Computed values

Within r2SCAN+D3(BJ), Ag1 C4 N4 Ni1 (Cmcm, no. 63) (remark: doubtful) is found to have a mean electron mass of 1.25 m_e.
Within vdW-DF-cx, zinc tin trioxide (C2/m, no. 12) (remark: doubtful: it includes the strain energy of another functional's geometry) is found to have an energy of formation of -1.64 eV/atom.
Within GGA-PBEsol, Ti3Ir2NiGa2Al (Amm2) is found to have an elastic Debye temperature of 422.0 K.
Within PET-MAD-S 1.6 (machine-learned potential), Zr6PdSi2 (zirconium palladium silicide) (P-62m, no. 189) (remark: without LO-TO splitting) is found to have a top optical phonon of 303 cm-1.
Zr3Pd4Sb4 (I-42m) was studied in rev-vdW-DF2, where its computed smallest direct gap equals 1.121 eV.
magnesium boronitride (P4/mmm, no. 123) (-1.5% equibiaxial strain in (001)) was studied in PET-OMat-S (machine-learned potential), where its volume equals 10.7 Å³/atom. Measurements on unstrained Mg3BN3 (P63/mmc) find a volume of 12.46 Å³/atom (diffraction).
hexagonal dilithium peroxide (-1% equibiaxial strain in (11-20)) was studied in HSE, where its computed band gap equals 4.50 eV. Experiment gives unstrained LiO (P63/mmc) an optical gap of 3.0 eV (powder, 295 K, UV/Vis diffuse reflectance).
Within HSE, ordered Mg0.25Hg0.75S0.25Se0.5Te0.25 (Cm, no. 8) (+1.2% equibiaxial strain in (100)) is found to have a volume of 29.6 Å³/atom.
the Ir-Pt compound Ir5Pt3 (P4/mmm, no. 123) (P = 7.5 GPa) was studied in r²SCAN, where its change in volume equals -2.129 %.
GeTa3C3Sn (Amm2) was studied in GGA-PBEsol, where its energy of formation equals 0.39 eV/atom.
Within GGA-PBEsol, Au2 K1 P1 Se4 (I222, no. 23) is found to have a volume of 26.9 Å³/atom.
ordered Mg0.75Hg0.25S (Cmmm, no. 65) was studied in GGA-PBEsol, where its volume equals 18.3 Å³/atom.
Within r2SCAN+D3(BJ), KY2NbO6 (potassium yttrium niobium oxide) (C2/m, no. 12) is found to have a mean electronic relative permittivity of 3.824 and a long-wavelength refractive index (mean over directions) of 1.955.
Bi1 In2 Sb1 Se4 (P2/m, no. 10) (-1.6% equibiaxial strain in (001)) was studied in r2SCAN+SOC, where its computed band gap equals 0.00 eV.
ordered Sc0.25Ga0.25Al0.5N (Cmmm, no. 65) (+2% equibiaxial strain in (100)) was studied in mBEEF, where its energy relative to the unstrained cell equals 12.80 meV/atom and its mean in-plane stress, positive in tension equals 10.80 GPa.
Within LAK, HfNbC (hafnium niobium carbide) (R3m, no. 160) is found to have a computed band gap of 0.00 eV.